First-principles data

compound	space group	system	functional	computed direct gap Eg,dir [eV]	experimental value
hexagonal lanthanum(III) bromide	P6₃/m	-	hybrid DFT (HSE06)	4.558	band gap 5.9 eV
triclinic ZrHf₃Ba₄S₁₂	P-1	uniaxial strain ε = -3% along [001]	HSE06@PBE	2.150	-